First-principles data

kesterite Cu2ZnGeS4 (#82); AM05; calculated largest energy gap near the Fermi level: 0.722 eV; calculated energy of the lowest unoccupied state relative to the highest occupied state: 0.722 eV [experiment: band gap = 2.25 eV (single crystal, spectroscopic ellipsometry at room temperature)]
NaSr2InBr6 (#146), neutral bromine vacancy (V_Br) (site 1 of 2), 30-atom cell; MS2; calculated largest energy gap near the Fermi level: 2.195 eV; calculated energy of the lowest unoccupied state relative to the highest occupied state: 0.909 eV
MgSn3O4, sheet; LAK; calculated largest energy gap near the Fermi level: 2.378 eV; calculated energy of the lowest unoccupied state relative to the highest occupied state: 2.378 eV
Ge2Si5 (#12); hybrid DFT (HSE06); calculated largest energy gap near the Fermi level: 1.015 eV; calculated energy of the lowest unoccupied state relative to the highest occupied state: 1.015 eV
InAl3P2Sb2 (#160); DFT (r2SCAN); calculated largest energy gap near the Fermi level: 0.899 eV; calculated energy of the lowest unoccupied state relative to the highest occupied state: 0.899 eV
WMo3Se5Te3 (#1), iodine substituting for tellurium (I_Te) (next to 2 Mo and 1 W), 1 in 6; MVS; calculated largest energy gap near the Fermi level: 0.434 eV; calculated energy of the lowest unoccupied state relative to the highest occupied state: 0.000 eV
SrAlNbO5 (C2/c); hybrid DFT (HSE06); calculated largest energy gap near the Fermi level: 4.820 eV; calculated energy of the lowest unoccupied state relative to the highest occupied state: 4.820 eV
In5Al2As6Sb (Cm), neutral In-on-Al antisite (next to 4 As), 28-atom cell; PBE0; calculated largest energy gap near the Fermi level: 1.170 eV; calculated energy of the lowest unoccupied state relative to the highest occupied state: 1.170 eV
Mo3VS6Se2 (#187); hybrid DFT (HSE06); calculated largest energy gap near the Fermi level: 0.815 eV; calculated energy of the lowest unoccupied state relative to the highest occupied state: 0.815 eV; largest local magnetic moment (spin contribution): 1.189 μB
Sc3GaAl2N6 (#164), neutral scandium antisite on the gallium site (Sc_Ga), 48-atom cell; HLE17; calculated largest energy gap near the Fermi level: 1.260 eV; calculated energy of the lowest unoccupied state relative to the highest occupied state: 1.260 eV
AgCu2PS4 (#31), gold substituting for phosphorus (Au_P), 1 in 4; hybrid DFT (HSE06); calculated largest energy gap near the Fermi level: 1.593 eV; calculated energy of the lowest unoccupied state relative to the highest occupied state: 0.457 eV
Fr4TiSe4 (#121), neutral titanium vacancy (V_Ti), 36-atom cell; DFT (r2SCAN); calculated largest energy gap near the Fermi level: 1.397 eV; calculated energy of the lowest unoccupied state relative to the highest occupied state: 0.000 eV
Cs2NaAsBr6 (#225); hybrid DFT (HSE06); calculated largest energy gap near the Fermi level: 3.202 eV; calculated energy of the lowest unoccupied state relative to the highest occupied state: 3.202 eV
Li2MnSnSe4 (#82); r2SCAN+rVV10; calculated largest energy gap near the Fermi level: 1.841 eV; calculated energy of the lowest unoccupied state relative to the highest occupied state: 1.841 eV [experiment: Li2MnSnSe4 (orthorhombic): band gap = 2.03 eV]
Ba2SrTeO6 (#148); sX-LDA; calculated largest energy gap near the Fermi level: 5.057 eV; calculated energy of the lowest unoccupied state relative to the highest occupied state: 5.057 eV
B-V2O5, chlorine substituting for oxygen (Cl_O) (site 1 of 3), 5% Cl; DFT-PBEsol; calculated largest energy gap near the Fermi level: 1.292 eV; calculated energy of the lowest unoccupied state relative to the highest occupied state: 0.000 eV [experiment: undoped V2O5 (orthorhombic Pmmn): optical gap = 2.11 eV (powder, 300 K, UV-vis diffuse reflectance)]